Computed values

Q: What does r2SCAN give for SrMgAl4 (P6/mmm)?
A: The DOS near EF (about ±0.2 eV) is 0.476 states/eV per atom.

Q: What does r2SCAN give for Au4PSi (R-3m)?
A: The cell volume per atom is 18.2 A^3/atom.

Task: estimate the HISS result for Cd6SSe3Te2 (P31m).
Answer: vL (polycrystal) 3.654 km s⁻¹, transverse elastic wave velocity in the polycrystal 1.755 km s⁻¹ and Debye characteristic temperature from elastic data 189.4 K

Q: What does LDA give for RhCu2Ga (P4/mmm)?
A: The cell volume per atom is 12.2 A^3/atom.

Q: What does HSE06 give for Ca4ClIN2 (R-3m) (-2.4% biaxial strain in the (11-20) plane)?
A: The theoretical minimum vertical band gap is 3.446 eV, the E_strain is 9.865 meV/atom and the ⟨σ∥⟩ (tension positive) is -3.275 GPa.

Experimentally, CsI (Pm-3m) at ambient pressure has a volume of 47.62 Å³/atom (diffraction).
Q: What does PET-OMAD-S (machine-learned potential) give for B2 caesium iodide (at 2 GPa)?
A: The cell volume per atom is 40.4 A^3/atom.

Experiment gives CaF2 (Fm-3m) a band gap of 12.0 eV (298 K).
Task: estimate the sX-LDA result for calcium difluoride (P42/mnm).
Answer: theoretical band gap Eg 8.92 eV

When unstrained NbN (phase not stated) is measured, the density is 8.4 g/cm³ (298 K). When unstrained NbN (δ', anti-NiAs type, P63/mmc) is measured, a = 2.968, c = 5.549 Å (298 K).
Task: estimate the r2SCAN result for δ′-NbN (P63/mmc) (-1.5% uniaxial strain along [1-100]).
Answer: cell parameter a 2.940 Å, c 5.594 Å, volumetric mass density 8.395 g/cc, mean NN distance 2.197 Å, shortest N nearest-neighbour distance 2.197 Å and longest center-to-vertex distance in the N coordination polyhedron 2.211 Å

Task: estimate the PBEsol+D3(BJ) result for AgAlSe4Si (I-4).
Answer: direction-averaged hole mass mh (harmonic mean) 0.846 m_0

Task: estimate the LDA result for Cd4SSe2Te (P-4m2).
Answer: cell volume per atom 27.8 A^3/atom

Task: estimate the HSE06 result for RbLiBr2 (rubidium lithium bromide) (Immm) (at 6 GPa).
Answer: theoretical band gap Eg 5.66 eV

Q: What does PBEsol give for AlCo6P4 (aluminum cobalt phosphide) (P-6m2)?
A: The cell volume per atom is 10.9 A^3/atom.

Experiment gives In2O3 (Ia-3) a highest zone-centre phonon of 636 cm⁻¹ (at 10 K, by Raman spectroscopy, on a single crystal).
Q: What does r2SCAN give for diindium trioxide (C2/m) (-1.5% uniaxial strain along [100]) (remark: without LO-TO splitting)?
A: The highest phonon wavenumber at q = 0 (without LO–TO splitting) is 662 cm-1.

Q: What does HSE06 give for Mo2AuC (molybdenum gold carbide) (R3m)?
A: The formation energy from the elements is 0.06 eV/atom.

Q: What does MACE-MPA-0+D3(BJ) (machine-learned potential) give for BiOS2Sb (P4/nmm)?
A: The softest optical mode frequency at q = 0 (negative if unstable) is -61.85 cm-1.

Q: What does PET-OMAD-S (machine-learned potential) give for Tl6WO12 (thallium tungsten oxide) (R-3)?
A: The cell volume per atom is 13.6 A^3/atom.

Experiment gives TiSi (Pnma) a resistivity of 63 μΩ cm (orthorhombic).
Task: estimate the PBEsol result for FeB-type TiSi (Pnma).
Answer: resistivity ρ at 300 K 19.6 μΩ-cm

Q: What does HISS give for ZrMoSe4 (zirconium molybdenum selenide) (C2/m)?
A: The theoretical band gap Eg is 0.00 eV.

Task: estimate the TASK result for scandium orthoaluminate (Pm-3m).
Answer: direction-averaged hole mass mh (harmonic mean) 0.674 m_0

Task: estimate the PET-OMat-S (machine-learned potential) result for RbLiCl2 (P4/nmm) (+2.4% uniaxial strain along [001]).
Answer: E_strain 1.503 meV/atom and uniaxial stress (+ tensile, − compressive) 0.700 GPa

Task: estimate the PBEsol result for intermetallic RhPt3 (P4/mmm).
Answer: resistivity–mean free path product in the basal plane 3.580 10⁻¹⁶ Ω m², ρ0λ along c 4.085 10⁻¹⁶ Ω m² and ΔE relative to Pm-3m 0.60 meV/atom

Task: estimate the RPA@r2SCAN result for B2O6PbSi (R-3).
Answer: formation energy from the elements -2.45 eV/atom

Task: estimate the r2SCAN+D3(BJ) result for aluminum monophosphide (P-6m2).
Answer: DOS near EF (about ±0.2 eV) 0.272 states/eV per atom, ⟨vF⟩ 12.40 10⁵ m/s and ΔE relative to the ZB phase 580.3 meV/atom

Q: What does PBEsol give for Cs4ZnP2 (R-3m) (+1.6% biaxial strain in the (0001) plane) (remark: doubtful)?
A: The average ε∞ is 5.248 and the static refractive index n(0) averaged over directions is 2.291.